DFT results

[DFT-LDA] Ta4AlC3 MAX phase: elastic stiffness coefficient c33 = 403 GPa, elastic stiffness coefficient c44 = 191 GPa, elastic stiffness coefficient c66 = 159 GPa
[MS2] B2 YRh (space group No. 221): volume = 19.8 Å³/atom [measured: volume 19.77 Å³/atom (diffraction)]
[HSE06+D3] tetragonal CsAuI3 perovskite (space group I4/mmm): enthalpy of formation = -0.77 eV/atom
[BLYP] EuGa2Se4 (space group No. 70): spin magnetic moment μS on the europium atom = 6.89 μ_B
[PBE0] antifluorite magnesium silicide: volume = 21.1 Å³/atom [measured: volume 21.22 Å³/atom (diffraction)]
[GGA-PBE] RhSb3 (space group Im-3): enthalpy of formation = -0.38 eV/atom [measured: formation enthalpy -135.2 kJ/mol, or -0.3503 eV/atom (powder, high-temperature direct synthesis calorimetry)]
[optB86b-vdW] chalcopyrite copper gallium diselenide: enthalpy of formation = -0.45 eV/atom [measured: formation enthalpy -316.6 kJ/mol]
[rVV10] Heusler Co2FeSi: spin magnetic moment μS on the cobalt atom = 1.35 μ_B, spin magnetic moment μS on the iron atom = 2.72 μ_B [measured: ordered moment 1.2 μB (L2_1 full Heusler, for Co, 300 K, XMCD at L2), ordered moment 2.6 μB (L2_1 full Heusler, for Fe, 300 K, XMCD at L2)]
[GGA-PBEsol] skutterudite CoAs3 (space group Im-3): elastic stiffness coefficient c33 = 272 GPa, elastic stiffness coefficient c44 = 82.9 GPa, elastic stiffness coefficient c66 = 82.9 GPa
[revPBE+D3] filled skutterudite CeFe4P12 (space group No. 204): net spin moment = 0.00 μB/atom
[HSE] Pd2Al (space group No. 62): cell parameter a = 5.463 Å, b-axis lattice constant = 4.037 Å, unit-cell edge length c = 7.810 Å
[vdW-DF2] antifluorite sodium sulfide (space group No. 225): aggregate shear modulus = 18.5 GPa, effective isotropic Young modulus Y = 45.6 GPa, ν_iso = 0.233, elastic stiffness coefficient c11 = 54.1 GPa, elastic stiffness coefficient c12 = 15.6 GPa, elastic stiffness coefficient c13 = 15.6 GPa [measured: C11 81.4 GPa (antifluorite), C12 33.4 GPa (antifluorite)]
[PBE+U] calcite-type iron borate (remark: without LO-TO splitting): highest Γ-point phonon frequency = 1184 cm-1
[BEEF-vdW] Na3Si17 (space group No. 227): volume = 20.1 Å³/atom
[revTPSS] NaI (space group Fm-3m): volume = 34.3 Å³/atom [measured: volume 33.90 Å³/atom (diffraction)]
[revTPSS] diiron phosphide (space group No. 189): net spin moment = 0.99 μB/atom [measured: saturation moment per atom 0.98 μB (single crystal, 4.2 K, magnetization along the principal axes)]
[CAM-B3LYP] RbTbSe2 (space group No. 166), geometry optimized at the r²SCAN+rVV10 level (remark: 4f levels left out): calculated lowest direct bandgap = 6.29 eV
[HSE] CsGeB3O7 (space group No. 33): calculated lowest direct bandgap = 6.62 eV [measured: band gap 5.76 eV]
[r²SCAN] Pd2ZrGa (space group No. 225): cohesive energy per atom = 4.92 eV/atom
[GGA-PBEsol] B2 zirconium cobalt (space group No. 221): enthalpy of formation = -0.30 eV/atom [measured: formation enthalpy -71.6 kJ/mol (298 K, direct synthesis calorimetry)]
[vdW-DF-cx] zinc-blende ZnTe: K0 = 48 GPa [measured: bulk modulus 50.9 GPa]
[optB88-vdW] KBOC (space group No. 160): volume = 13.0 Å³/atom [measured: volume 12.91 Å³/atom (293 K, diffraction)]
[revPBE] hexagonal Mn5Si3 (space group P63/mcm): volume = 12.6 Å³/atom [measured: volume 12.44 Å³/atom (diffraction)]
[r2SCAN0] IrGe (space group No. 62): cell parameter a = 5.559 Å, b-axis lattice constant = 3.500 Å, unit-cell edge length c = 6.258 Å [measured: a = 5.605, b = 3.484, c = 6.296 Å (orthorhombic MnP-type, Pnma setting, single crystal X-ray diffraction, on the paper's own axes)]